When Na2Mn2PAs (space group P4mm) (AFM, alternating (110) planes) is calculated with DFT (PBEsol), the theoretical band gap is 0.0 eV.
We ran DFT (PBEsol) on PdCoOS (space group R3m) and found that its volume is 13 Å³/atom.
We ran DFT (PBEsol) on NaLiFe2Sb2 (space group P4mm) and found that its net moment is 0.8 μB/atom.
When Sb4Bi3Br3 (space group C2/m) (2 GPa) is calculated with DFT (r2SCAN) (remark: doubtful), the density of states within about 0.2 eV of the Fermi level is 0.363 states/eV per atom.
We ran BLYP on Sn5C3 (space group P-43m) and found that its bulk modulus is 59 GPa.
When Hf3V2 (space group P3m1) is calculated with DFT (PBEsol) (remark: doubtful), the density of states within about 0.2 eV of the Fermi level is 1.112 states/eV per atom and the largest spin moment on one atom is 1.095 μB.
We ran optB88-vdW on rock-salt SrO (space group Fm-3m) and found that its energy of formation is -3.3 eV/atom. Experimentally, it has a formation enthalpy of -592 kJ/mol (298 K, Kubaschewski thermochemical tables).
We ran PET-OMAD-S (machine-learned potential) on SbNbTe4 (space group Imma) and found that its energy of formation is -0.2 eV/atom.
When TiZr2O6 (space group Immm) (5 GPa) is calculated with DFT (LDA), the longest distance from Ti to its first shell of neighbours is 2.102 Å and the change in volume is -1.751 %.
We ran DFT (LDA) on YSe (space group Fm-3m) (in the YTe lattice) and found that its density of states within about 0.2 eV of the Fermi level is 0.631 states/eV per atom and its mean Fermi velocity is 6.951 10⁵ m/s.
We ran SevenNet-l3i5+D3(BJ) (machine-learned potential) on GeHfO4 (space group Cmmm) and found that its shear modulus (Hill average) is 109.7 GPa, its Young's modulus (Hill average) is 282.0 GPa, its Poisson's ratio (Hill average) is 0.286, its longitudinal speed of sound in a polycrystal is 6.812 km/s, its transverse speed of sound in a polycrystal is 3.731 km/s and its elastic Debye temperature is 555.7 K.
When ZrMoN2 (space group P3m1) is calculated with DFT (PBEsol), the volume is 11 Å³/atom.
When Pb2HfTiO6 (space group P4mm) is calculated with rSCAN (remark: doubtful: it includes the strain energy of another functional's geometry), the energy relative to the Amm2 structure is -9.67 meV/atom.
We ran PBE+U on Sr3NiRhO6 (space group R-3c) and found that its lattice constant a is 9.674 Å and its lattice constant c is 11.17 Å. As measured, it has a = 9.595, c = 11.062 Å (powder X-ray diffraction).
When an atomically thin sheet of Pd5AlI2 (uniaxial ΔL/L_0 = +0.75% along the in-plane direction orthogonal to a shortest lattice vector) is calculated with DFT (PBEsol), the mean distance to the nearest neighbour is 2.671 Å, the height between the outermost atoms is 7.131 Å, the shortest distance from Pd to its first shell of neighbours is 2.658 Å, the longest distance from Pd to its first shell of neighbours is 2.851 Å and the transverse strain in the plane is -0.160 %.
When Fe3Sn (space group P63/mmc) (spin-unpolarized) is calculated with PW91, the density of states within about 0.2 eV of the Fermi level is 2.945 states/eV per atom.
We ran DFT (PBEsol) on rutile-type CoF2 (+0.8% isotropic strain within the (001) plane) and found that its largest spin moment on one atom is 2.537 μB, its energy relative to the unstrained cell is 0.704 meV/atom and its mean in-plane stress, positive in tension is 1.151 GPa. As measured, unstrained CoF2 (rutile, P42/mnm) has an ordered moment of 2.57 μB (powder, for Co, neutron diffraction).
When an atomically thin sheet of Sn3GeS8 (uniaxial strain ε_xx = +1%, x ∥ shortest lattice vector) is calculated with DFT (PBEsol), the ionization energy is 6.6 eV.
We ran MACE-MPA-0+D3(BJ) (machine-learned potential) on YTaO4 (space group P-4m2) and found that its lowest optical phonon at the zone centre (negative if imaginary) is -124.8 cm⁻¹.
When BaSc2HfO6 (space group P4/mmm) is calculated with DFT (PBEsol), the theoretical smallest direct gap is 1.624 eV.
We ran LAK on AuAg3 (space group Pmmn) and found that its density of states within about 0.2 eV of the Fermi level is 0.225 states/eV per atom.
We ran HSE06@PBE on Ag2PbPI (space group P3m1) and found that its theoretical smallest direct gap is 1.366 eV.
When MgCdZn2Se4 (space group Pm) is calculated with HSE06@PBE, the theoretical band gap is 2.1 eV.
When NaLi5P2 (space group P3m1) (+1% biaxial strain in the (0001) plane) is calculated with DFT (PBEsol), the lowest optical phonon at the zone centre (negative if imaginary) is 112.2 cm⁻¹, the mean electronic relative permittivity is 6.931 and the long-wavelength refractive index (mean over directions) is 2.633.